Computed values

| compound | symmetry | case | functional | V/N [A^3/atom] | experimental value |
|---|---|---|---|---|---|
| Rh3Sn2Sb | P-62m | - | r2SCAN | 20 | - |
| MgZnO2 | P-4m2 | - | HSEsol | 12 | - |
| BaNiF6 | R-3m | - | r2SCAN+rVV10 | 13 | - |
| Pb2ScNbO6 | R3 | - | HSE06 | 14 | - |
| Pt3Cu2In3 | Cmcm | - | r2SCAN | 17 | - |
| TaMn2 | Fd-3m | - | r2SCAN | 14 | TaMn2 (P63/mmc): volume 13.26 Å³/atom (diffraction) |
| Fe2VF6 | P42/mnm | - | r2SCAN+U | 12 | - |
| HfTi2TaN4 | P-3m1 | no spin | r2SCAN | 10 | - |
| KCa3Al3Ge3O14 | Cm | - | r2SCAN | 13 | - |
| Rb4Re2O9 | P2_1 | - | r2SCAN0 | 20 | - |
| Cs3WO3N | P213 | - | r2SCAN | 25 | - |
| Si17C18 | R3 | - | r2SCAN | 10 | - |
| NaTiWCo2As3 | P3m1 | - | r2SCAN | 17 | - |
| Ho3AsSeS | C2/m | - | r2SCAN+rVV10 | 22 | - |
| B4O3N2 | Fmm2 | - | r2SCAN+rVV10 | 10 | - |
| Na2SO3 | P-3 | - | optB86b-vdW | 13 | volume 13.10 Å³/atom (diffraction) |